r2SCAN+D3(BJ) gives the As(Te) defect (site 1 of 2) in Zn3SSeTe [Pm] (1/4 substitution) (remark: doubtful) a substitution energy of 1.13 eV.
DFT (LDA) predicts that m-gallium telluride has a hole mass (harmonic mean over directions) of 0.298 m_e. As measured, it has a hole mass of 0.6 m_e (single crystal, density-of-states mass from a fit to Hall data).